Calculated properties

When CoPtCu6 (space group P-6m2, hexagonal) is calculated with DFT-r2SCAN, the total magnetic moment per atom is 0.22 μB/atom.

We ran PBEsol+SOC on Chevrel-phase UMo6S8 and found that its total magnetic moment per atom is 0.11 μB/atom.

When MnSn2TaO8 (space group Cmm2, orthorhombic) is calculated with DFT-PBEsol, the total magnetic moment per atom is 0.33 μB/atom.

We ran BLYP on L12 Ni3Fe (space group Pm-3m, cubic) and found that its total magnetic moment per atom is 1.17 μB/atom. As measured, Ni3Fe (Pm-3m) has a saturation moment per atom of 1.183 μB (magnetic induction).

When PuB12 (space group Fm-3m, cubic) (+1% uniaxial strain along [001]) is calculated with PBEsol+SOC, the total magnetic moment per atom is 0.28 μB/atom.

We ran DFT-HSE06 on TiWMoCo (space group Imm2, orthorhombic) (+1% uniaxial strain along [010]) and found that its total magnetic moment per atom is 0.38 μB/atom.

We ran DFT-PBEsol on Ta3RhFe2Al3 (space group P-62m, hexagonal) (on the lattice of Hf3RhFe2Al3) and found that its total magnetic moment per atom is 0.11 μB/atom.

When Hf2TiCrN4 (space group Pmm2, orthorhombic) (+1.6% biaxial strain in the (100) plane) is calculated with DFT-PBEsol (remark: doubtful: the k-mesh, or the interpolation on it, may be too coarse), the total magnetic moment per atom is 0.25 μB/atom.